First-principles data

Crystal  Space group  System  Theory  Calculated band gap [eV]  experiment
La2Pd3IrSi4  P4mm  on the lattice of La2Pd3IrGe4  r2SCAN  0.00  -
WMoS4  P-6m2  (0001)-plane biaxial strain: +2%, cell clamped out of plane  optB88-vdW  0.59  unstrained WMoS4 (alloy, P63/mmc): band gap = 1.4 eV (photoluminescence at ambient conditions)